DFT results

r²SCAN run on TaAs (I41md), +1.6% biaxial strain in the (001) plane (remark: without LO-TO splitting) finished: top zone-centre optical mode = 256 cm-1; vs measured: unstrained TaAs (non-centrosymmetric body-centred tetragonal, I41md): highest zone-centre phonon 260.9 cm⁻¹ (single crystal, 300 K, polarized Raman scattering)
GGA-PBEsol run on NaLiCu2S2 (Immm) (remark: without LO-TO splitting) finished: top zone-centre optical mode = 427 cm-1